Simulation summary

Formula  Symmetry  System  measured  Method  Remark  Result
MnCuSb  I-4m2  Ge incorporated on the Sb sublattice, substituted fraction x = 1/8  -  DFT (LDA)  -  density of states within about 0.4 eV of the Fermi energy 0.328 states/eV per atom; total spin magnetic moment of the cell 0.041 Bohr magnetons; maximum spin magnetic moment on a single atom 4.183 Bohr magnetons
zinc-blende TiC  F-43m  (110) surface, 11.7 Å film  TiC (Fm-3m): mean surface energy = 1.19 J/m² (face)  SevenNet-l3i5 (machine-learned potential)  -  specific surface energy 1.75 J m⁻²
ReMo2NbS8  Pm  -  -  PET-MAD-S 1.6+D3(BJ) (machine-learned potential)  -  lowest q = 0 optical phonon frequency ν_opt (minus sign if imaginary) 85.94 cm-1
Cd3SSe2  Immm  -  -  DFT-PBEsol  -  volume per atom 21.3 Å³ per atom
Al2PAs  R3m  (11-20) surface plane, film thickness 5.9 Å  -  DFT-PBEsol  -  average nearest-neighbor distance 2.368 Å; film thickness measured between the outermost atomic centers 4.490 Å; shortest interatomic distance 2.323 Å
In2GaP3  Imm2  neutral Ga-on-P antisite (next to 2 Ga and 2 In), 30-atom cell, from the pure elements  -  DFT-PBEsol  -  ΔEf 2.18 eV
CoFeNa2F6  C2/m  neutral F-site vacancy (next to 2 Co), 30-atom supercell  -  AM05  -  total spin magnetic moment of the cell 20 Bohr magnetons; maximum spin magnetic moment on a single atom 3.724 Bohr magnetons
wurtzite CdTe  -  (11-20) surface plane, film thickness 11.5 Å  CdTe (wurtzite, P63mc): band gap = 1.53 eV (nanostructure, micro-photoluminescence)  DFT-PBEsol  -  calculated bandgap energy 1.50 eV
Ni2GeSi  Pmc21  (0 1 0) surface plane, film thickness 5.6 Å  -  DFT-PBEsol  -  E_vac − EF 4.50 eV
Ti3SrBa2O9  Pm  neutral Ti on the Ba site (site 2 of 2), 30-atom supercell  -  DFT-PBEsol  doubtful: the moment doesn't fit the electron count, so bands are partly filled on this k-mesh  total spin magnetic moment of the cell 0.788 Bohr magnetons; maximum spin magnetic moment on a single atom 0.332 Bohr magnetons
InAgS2  P3m1  Ti incorporated on the In sublattice, substituted fraction x = 1/9  -  DFT-PBEsol  -  density of states within about 0.4 eV of the Fermi energy 0.251 states/eV per atom; spin polarization P close to the Fermi level 8.54 %; total spin magnetic moment of the cell 0.373 Bohr magnetons; maximum spin magnetic moment on a single atom 0.189 Bohr magnetons
TaWS3Se  -  Br substituting for Se in a sheet, 25% Br  -  DFT-PBEsol  doubtful  E_vac − EF 5.35 eV
Au4MnSc  C2/m  (0 1 0) surface plane, film thickness 5.4 Å  -  DFT (LDA)  -  net magnetic moment μ 0.77 μB per atom
1T-TiSe2  -  2D form, 4-layer slab  -  PBE+D3(BJ)  -  E_vac − EF 5.34 eV
AlAg  P-6m2  -  -  WC  doubtful: it includes the strain energy of another functional's geometry  formation energy from the elements -0.08 eV/atom
ZrGeSb  P4/nmm  -  -  DFT (LDA)  -  density of states within about 0.4 eV of the Fermi energy 0.352 states/eV per atom